First-principles data

Task: estimate the HISS result for Au3Cu (Pmmn, No. 59).
Answer: mean atomic volume 16.3 A^3/atom
In the lab, Au3Cu (Pm-3m) shows a volume of 15.76 Å³/atom (diffraction).

Task: estimate the vdW-DF-cx result for LuAu2 (P6/mmm, No. 191) (under uniaxial strain of +3.6% in the [0001] direction).
Answer: mean atomic volume 20.5 A^3/atom

Task: estimate the r2SCAN+D3(BJ) result for hexagonal close-packed argon (at a pressure of 2 GPa).
Answer: mean atomic volume 28.8 A^3/atom

Task: estimate the PET-OMat-S (machine-learned potential) result for magnesium (Mg) (I4/mmm, No. 139).
Answer: mean atomic volume 22.7 A^3/atom
Experiment gives Mg (P63/mmc) a volume of 23.24 Å³/atom (diffraction).

Task: estimate the r2SCAN+D3(BJ) result for C8H18N2Te4 (C2/m, No. 12) (at a pressure of 0.5 GPa).
Answer: mean atomic volume 12.3 A^3/atom

Q: What does DFT-PBEsol give for MgPd3 (Pmmn, No. 59) (at a pressure of 3 GPa)?
A: The mean atomic volume is 14.7 A^3/atom.

Task: estimate the DFT-r2SCAN result for Fe2TeSeS2 (Pm, No. 6) (at a pressure of 8 GPa).
Answer: mean atomic volume 15.5 A^3/atom

Q: What does DFT (LDA) give for NbWS4 (P2/m, No. 10)?
A: The mean atomic volume is 17.5 A^3/atom.

Q: What does N12 give for MgCu2GeSe4 (I-42m, No. 121)?
A: The mean atomic volume is 22.4 A^3/atom.

Q: What does DFT-PBEsol give for NpRh2Ge2 (I4/mmm) (+3% uniaxial strain along [001])?
A: The mean atomic volume is 17.3 A^3/atom.

Task: estimate the PET-OMAD-S (machine-learned potential) result for Mg2Sc6O (Fm-3m, No. 225) (at a pressure of 6 GPa).
Answer: mean atomic volume 18.6 A^3/atom

Q: What does rev-vdW-DF2 give for TiPt2S4Te2 (C2/m, No. 12)?
A: The mean atomic volume is 22.2 A^3/atom.

Task: estimate the PET-OMat-S (machine-learned potential) result for Cu3Ag3Sn2Bi2 (Pm).
Answer: mean atomic volume 20.6 A^3/atom

Task: estimate the DFT-PBEsol result for CoAuCuBi3 (P-3m1) (at 6 GPa).
Answer: mean atomic volume 20.1 A^3/atom

Task: estimate the DFT-r2SCAN result for Ga3AlAs3Sb (R3m) (-2.4% biaxial strain in the (0001) plane).
Answer: mean atomic volume 23.4 A^3/atom

Q: What does DFT-r2SCAN give for La2Rh4PdBi3 (P-4m2, No. 115)?
A: The mean atomic volume is 22.1 A^3/atom.

Task: estimate the DFT-HSE06 result for K2ZrCl4Br2 (I4/m, No. 87).
Answer: mean atomic volume 31.8 A^3/atom

Task: estimate the DFT-HSE06 result for HfZr2Pt4Ge4 (Immm, No. 71).
Answer: mean atomic volume 17.0 A^3/atom

Q: What does DFT-r2SCAN give for Hf2ZrVN4 (Pmmm) (at 3 GPa)?
A: The mean atomic volume is 11.1 A^3/atom.

Q: What does DFT (LDA) give for cinnabar (HgS) (P3221) (+0.75% biaxial strain in the (11-20) plane)?
A: The mean atomic volume is 21.4 A^3/atom.
When unstrained HgS (P3221) is measured, the volume is 23.55 Å³/atom (diffraction).

Task: estimate the rVV10 result for carbon diselenide (CSe2) (Pnma, No. 62).
Answer: mean atomic volume 28.1 A^3/atom

Task: estimate the DFT-PBEsol result for AuIn4 (I41/a, No. 88).
Answer: mean atomic volume 24.0 A^3/atom

Task: estimate the DFT-r2SCAN result for MgNb2Pt9 (P4/mmm, No. 123).
Answer: mean atomic volume 15.6 A^3/atom

Q: What does DFT-PBEsol give for Lu3CuGeS7 (P63, No. 173) (at a pressure of 5 GPa)?
A: The mean atomic volume is 17.8 A^3/atom.

Task: estimate the DFT-r2SCAN result for In3AsSb2 (P-3m1, No. 164) (ordered, space group P-3m1, 33% unlike pairs).
Answer: mean atomic volume 26.5 A^3/atom

Q: What does DFT-r2SCAN give for NbWMn2 (Fm-3m, No. 225)?
A: The mean atomic volume is 13.7 A^3/atom.

Q: What does vdW-DF-cx give for Sr2TeBr2 (R-3m, No. 166)?
A: The mean atomic volume is 35.4 A^3/atom.

Task: estimate the DFT-r2SCAN result for WPd2Cu (Fmmm, No. 69).
Answer: mean atomic volume 14.1 A^3/atom

Q: What does r2SCAN+rVV10 give for Ag7In (Fm-3m, No. 225)?
A: The mean atomic volume is 17.4 A^3/atom.

Task: estimate the DFT-PBEsol result for Ba2InBiO6 (P4/mmm) (P4/mmm order with 67% unlike pairs).
Answer: mean atomic volume 15.1 A^3/atom

Task: estimate the r2SCAN+D3(BJ)-ATM result for ScAuIn5 (P4/mmm, No. 123) (under uniaxial strain of -2% in the [001] direction).
Answer: mean atomic volume 23.0 A^3/atom

Q: What does DFT-r2SCAN give for GdAuGe (P63/mmc)?
A: The mean atomic volume is 21.7 A^3/atom.